Q: What does r2SCAN-L give for monoclinic In3AsS2 (C2/m, No. 12)?
A: The volume is 22.7 Å³/atom.

Q: What does r2SCAN give for 4H-copper (P6_3/mmc, No. 194)?
A: The volume is 11.5 Å³/atom.
Experimentally, Cu (Fm-3m) has a volume of 11.81 Å³/atom (diffraction).

Task: estimate the PET-OMat-S (machine-learned potential) result for α-bismuth oxide (P2_1/c, No. 14) (at 15 GPa).
Answer: volume 14.5 Å³/atom
Experiment gives Bi2O3 (P21/c) at ambient pressure a volume of 16.51 Å³/atom (diffraction).

Q: What does HSE06 give for tetragonal AgCuMgSnTe4 (I-4, No. 82)?
A: The volume is 31.8 Å³/atom.

Q: What does MACE-MPA-0 (machine-learned potential) give for orthorhombic ordered K0.5Rb1.5PdH2 (Amm2, No. 38) (-2.4% uniaxial strain along [010])?
A: The volume is 23.0 Å³/atom.

Q: What does SCAN give for tetragonal ordered Mg0.6Hg0.4Se (I-4m2, No. 119)?
A: The volume is 27.2 Å³/atom.

Task: estimate the PET-OMat-S (machine-learned potential) result for CdZnTe2 (R3m).
Answer: volume 32.9 Å³/atom

Task: estimate the HSE06 result for rhombohedral Cu3S2 (R32, No. 155).
Answer: volume 15.6 Å³/atom

Task: estimate the r2SCAN result for tetragonal Ti2PtRe (P4/mmm, No. 123).
Answer: volume 15.2 Å³/atom

Task: estimate the HSE12s result for triclinic Al6N2P2SbAs (P1, No. 1).
Answer: volume 17.7 Å³/atom

Q: What does LDA give for monoclinic ordered In0.25Ga0.5Al0.25Sb0.5As0.5 (Cm, No. 8)?
A: The volume is 26.3 Å³/atom.

Q: What does r2SCAN+rVV10 give for SrRhO6I (P312)?
A: The volume is 13.9 Å³/atom.

Q: What does SCAN+rVV10 give for trigonal HfZr2S6 (P-31m, No. 162)?
A: The volume is 22.8 Å³/atom.

Task: estimate the PET-OMAD-S+D3(BJ) (machine-learned potential) result for monoclinic bismuth sulfoiodide (C2/m, No. 12).
Answer: volume 27.8 Å³/atom
When BiSI (Pnma) is measured, the volume is 29.62 Å³/atom (diffraction).

Q: What does r2SCAN give for triclinic Cu2HgBrCl2I (P1, No. 1) (-0.8% biaxial strain in the (001) plane)?
A: The volume is 27.3 Å³/atom.

Q: What does r2SCAN give for 2H-ScCuO2 (P63/mmc) (at 5 GPa)?
A: The volume is 12.4 Å³/atom.
Experiment gives ScCuO2 (P63/mmc) at ambient pressure a volume of 12.78 Å³/atom (11 K, diffraction).

Q: What does HSE06 give for tetragonal In2SbSe (P4/mmm, No. 123)?
A: The volume is 26.4 Å³/atom.

Q: What does HSEsol+SOC give for spinel zinc orthostannate?
A: The volume is 11.2 Å³/atom.

Q: What does LDA give for K2CaCl4 (C2/m) (-1% biaxial strain in the (010) plane)?
A: The volume is 25.4 Å³/atom.

Q: What does r2SCAN+SOC give for rhombohedral Y3O (R-3c, No. 167)?
A: The volume is 23.3 Å³/atom.

Q: What does PBEsol give for rhombohedral ordered PbSe0.8Te0.2 (R-3m, No. 166) (at 2 GPa)?
A: The volume is 28.3 Å³/atom.

Task: estimate the MS-PBEl result for tetragonal SrCuSbF (P4/nmm, No. 129).
Answer: volume 21.1 Å³/atom

Q: What does LDA give for half-Heusler TaRhSn?
A: The volume is 18.7 Å³/atom.

Task: estimate the revTPSS result for tetragonal MgLa (P4/nmm, No. 129).
Answer: volume 29.6 Å³/atom
In the lab, MgLa (Pm-3m) shows a volume of 31.29 Å³/atom (diffraction).

Q: What does r2SCAN give for tetragonal perovskite barium titanate (-0.8% biaxial strain in the (110) plane)?
A: The volume is 12.8 Å³/atom.
In the lab, unstrained BaTiO3 (P4mm) shows a volume of 12.86 Å³/atom (diffraction).

Task: estimate the r2SCAN result for LiNa3I4 (I-42m).
Answer: volume 41.3 Å³/atom

Q: What does PET-OMat-S (machine-learned potential) give for Hg2Mn3S2Te3 (R3m) (remark: not the ground state)?
A: The volume is 29.6 Å³/atom.

Task: estimate the HSE06 result for monoclinic ordered Sb2Se0.5Te2.5 (C2/m, No. 12).
Answer: volume 33.7 Å³/atom

Q: What does HISS give for Lu2In2S (R-3m)?
A: The volume is 24.7 Å³/atom.

Task: estimate the PBEsol result for B3N2P (I-4m2) (at 9 GPa).
Answer: volume 7.4 Å³/atom

Task: estimate the N12 result for orthorhombic BaGa (Imma, No. 74).
Answer: volume 30.2 Å³/atom

Q: What does HSE06+D3(BJ) give for tetragonal Cu2Bi2O2SSe (P4mm, No. 99) (-1.2% uniaxial strain along [001])?
A: The volume is 15.7 Å³/atom.